Simulation summary

Task: estimate the LDA result for the (010) surface of TiSiO4 [Cmmm, No. 65] (slab thickness = 6.2 Å).
Answer: E_vac − E_CBM 6.6 eV

Task: estimate the PET-MAD-S 1.6 (machine-learned potential) result for a neutral Si-on-Pd antisite in PtPdSi2 [Pmc21] (under -2% of biaxial strain in the (001) plane (on the ordered crystal's own axes), 32-atom cell, from the pure elements).
Answer: ΔEf 2.7 eV

Q: What does LDA give for neutral antisite zirconium on the platinum sublattice (Zr_{Pt}) in PtZrSi2 [Pmma, No. 51] (simulation box of 32 atoms)?
A: The average DOS within approximately ±0.4 eV of the Fermi level is 0.483 states/eV per atom.

Q: What does LDA give for Sc2AsP [P4/mmm, No. 123]?
A: The volume is 18 Å³ per atom.

Q: What does LDA give for an atomically thin sheet of Ge2SSe [P21/m, No. 11] (3-layer stack) (remark: doubtful)?
A: The mh* (harmonic average over directions) is 0.700 mₑ.

Task: estimate the PBEsol result for the (111) surface of alpha-W (slab thickness = 3.6 Å).
Answer: γ_surf 3.9 J/m^2
Experiment gives W (Im-3m) a mean surface energy of 2.8 J/m² (solid-vapor surface).

Task: estimate the vdW-DF-cx result for the (101) surface of Ni2B [I4/mcm] (8.0 Å film) (remark: doubtful: it includes the strain energy of another functional's geometry).
Answer: γ_surf 2.8 J/m^2

Q: What does PBE give for the (001) surface of Ge [P43212, No. 96] (3.6 Å thick hydrogen-passivated film)?
A: The ionization energy is 5.8 eV.

Q: What does PBEsol give for a substitutional indium atom (In_{Al}) in face-centered cubic Al (dopant: In, 3.7%)?
A: The average DOS within approximately ±0.4 eV of the Fermi level is 0.421 states/eV per atom.

Task: estimate the PBE+D3(BJ) result for a carbon-on-nitrogen substitution (C_{N}) (site 3 of 8) in GeSi5N8 [Pm, No. 6] (1-in-16 replacement).
Answer: largest single-site spin moment (m_max) 0.801 Bohr magnetons

Task: estimate the LDA result for an atomically thin sheet of BiSbSe2Te [R3m, No. 160] (2-layer stack).
Answer: computed VBM–CBM gap 0.6 eV
In the lab, bulk BiSbSe2Te (tetradymite solid solution, R-3m) shows a band gap of 0.3 eV (77 K, scanning tunneling spectroscopy).

Task: estimate the optB88-vdW result for a (001) slab of TaC (≈11 Å thick, Ta → Nb substitution at the outermost Ta sites).
Answer: work function 3.9 eV